Computed values

- tetragonal Fe₂KAs₂ in I4/mmm: PBE total magnetic moment per atom 0.00 Bohr magnetons per atom
- monoclinic Sr₂MgB₂O₆ in C2/m: HSE06 calculated minimum direct band gap 6.59 eV; vs measured: optical gap = 7.21 eV (single crystal, UV cut-off edge in transmission)
- TmRh3B in Pm-3m: PBE ρ_calc 11.14 g/cm³, decomposition energy ΔEd (compound minus competing phases) -52 meV/atom, D(EF) 0.77 per eV per atom
- tetragonal Ni₉ThSi₄ in I4/mcm: r2SCAN ΔEf -0.60 eV/atom
- rhombohedral platinum diiodide in R3̄: an optimally tuned hybrid (PBE-based, with a spin-orbit correction) calculated direct–fundamental bandgap difference (optimally tuned hybrid functional) 0.09 eV
- AlSbO3 in R-3: optB86b-vdW ΔEf -2.31 eV/atom
- triclinic W₁₁Pr₄Ra₉O₄₈ in P1: r2SCAN bulk modulus 68 GPa
- CeFeB4 in Cmmm: r2SCAN largest site-resolved magnetic moment 1.87 μ_B, magnetic polarization J 0.00 T, magnitude of the spin polarisation of the Fermi-level density of states 0.0 %, energetic preference for ferromagnetism over the lowest-lying alternative ordering -6 meV per magnetic atom
- cubic Al₂Th in Fd3̄m: r2SCAN ΔEf -0.44 eV/atom; vs measured: Al2Th (P6/mmm): formation enthalpy = -140 kJ/mol (298 K, direct synthesis calorimetry)
- rhombohedral SnCoF₆ in R3̄: r2SCAN total magnetic moment per atom 0.00 Bohr magnetons per atom
- trigonal CoNiSe₂ in P3̄m1: r2SCAN ΔEf -0.26 eV/atom
- monoclinic GeC₄F₂ in P2₁: r2SCAN+rVV10 ΔEf -0.90 eV/atom
- ScAlSi2 in P-3m1: r2SCAN ΔEf -0.36 eV/atom
- TbScS3 in Cmcm: r2SCAN ρ_calc 4.80 g/cm³, decomposition energy ΔEd (compound minus competing phases) -5 meV/atom
- IrSiS in P21/c: r2SCAN calculated band-gap energy 1.29 eV
- Cd(OH)2·H2O in Cm: r2SCAN+D4 ΔEf -1.11 eV/atom